HfRe2 (P63/mmc, no. 194); PET-MAD-S 1.6 (machine-learned potential); formation enthalpy -0.45 eV per atom
TaNO (C2/m, no. 12), ε_[010] = -0.5%, uniaxial; SevenNet-0 (machine-learned potential); V/N 13.7 A^3/atom; vs observed: unstrained TaNO (C2/m): volume 13.51 Å³/atom (diffraction)
Sc2Al2C2Sn (R3m, no. 160); SevenNet-0 (machine-learned potential); min. optical phonon freq. at Γ (imag. as negative) 41.87 cm^-1
Ti2Pt2SiGe (P-4m2), -1.2% uniaxial strain along [100]; GGA-PBE; V/N 17.4 A^3/atom